DFT-PBEsol predicts that As₃Ga₅P₂ [Cm] has an a-axis lattice constant of 13.05 Å, a cell parameter along the b axis of 3.939 Å, a cell length c of 9.647 Å, a crystal density of 4.887 g cm⁻³, an average nearest-neighbor distance of 2.392 Å and a lattice angle β of the conventional cell of 119.5 °.
Measurements on AlO3Y (Pnma) find a = 5.329, b = 7.37, c = 5.178 Å (single crystal, single-crystal X-ray diffraction, on the paper's own axes). DFT (r2SCAN) gives AlO₃Y [Pnma] an a-axis lattice constant of 5.326 Å, a cell parameter along the b axis of 7.378 Å and a cell length c of 5.180 Å.
DFT-PBE predicts that GaAl3As4 [P-4m2] has an a-axis lattice constant of 4.066 Å and a cell length c of 11.46 Å.
PBE+D3(BJ) predicts that an arsenic atom occupying a sulfur lattice site (next to 3 In) in Ga₃InS₂Se₂ [P3m1] (1-in-8 replacement) has an a-axis lattice constant of 3.773 Å, a cell length c of 15.69 Å, a ⟨d⟩ from the doped site to its 3 NNs of 2.587 Å and a change in cell volume per atom of 0.042 %.
DFT-PBEsol gives a mercury atom occupying a copper lattice site in stannite-type Cu₂Se₄SnZn (1-in-8 replacement) an a-axis lattice constant of 5.740 Å, a cell length c of 11.37 Å, a ⟨d⟩ from the doped site to its 4 NNs of 2.638 Å and a change in cell volume per atom of 2.968 %.
PBE+D3(BJ) predicts that an oxygen atom occupying a nitrogen lattice site (site 2 of 2) in B₃N₂P [R32] (1-in-12 replacement) has an a-axis lattice constant of 4.416 Å, a cell length c of 26.39 Å, a ⟨d⟩ from the doped site to its 3 NNs of 1.474 Å and a change in cell volume per atom of -0.396 %.
DFT-PBE gives a phosphorus atom occupying a nitrogen lattice site in delta′-NTi₂ (1-in-10 replacement) an a-axis lattice constant of 4.212 Å, a cell length c of 8.947 Å, a ⟨d⟩ from the doped site to its 6 NNs of 2.273 Å and a change in cell volume per atom of 3.995 %.
DFT-PBE predicts that an antimony atom occupying a molybdenum lattice site in CMoNNb [R3m] (1-in-7 replacement) has an a-axis lattice constant of 3.169 Å, a cell length c of 15.35 Å, a ⟨d⟩ from the doped site to its 3 NNs of 2.243 Å and a change in cell volume per atom of 2.177 %.
DFT-PBEsol predicts that a nitrogen atom occupying a carbon lattice site (site 4 of 5) in Al₄C₅HfZr [R3m] (with 20% nitrogen) has an a-axis lattice constant of 3.304 Å, a cell length c of 40.15 Å, a ⟨d⟩ from the doped site to its 5 NNs of 2.044 Å and a change in cell volume per atom of -2.502 %.
Measurements on Cl3Mo (C2/m) find a = 6.112, b = 9.782, c = 6.315 Å (300 K, powder X-ray diffraction, on the paper's own axes) and a density of 3.74 g/cm³ (α). rev-vdW-DF2 predicts that alpha-Cl₃Mo [C2/m] has an a-axis lattice constant of 6.089 Å, a cell parameter along the b axis of 9.620 Å, a cell length c of 6.306 Å, a crystal density of 3.802 g cm⁻³, an average nearest-neighbor distance of 2.401 Å and a lattice angle β of the conventional cell of 106.9 °.
DFT-PBEsol predicts that Ba substituting for Y in Cs2AgYCl6 [Fm-3m] (1 in 4) has an a-axis lattice constant of 10.67 Å, a ⟨d⟩ from the doped site to its 6 NNs of 2.932 Å and a change in cell volume per atom of 2.851 %.
DFT-PBE predicts that Zn substituting for Al in In3AlO6 [R3] (1 in 4) has an a-axis lattice constant of 5.417 Å, a cell length c of 14.36 Å, a ⟨d⟩ from the doped site to its 6 NNs of 2.112 Å and a change in cell volume per atom of 1.627 %.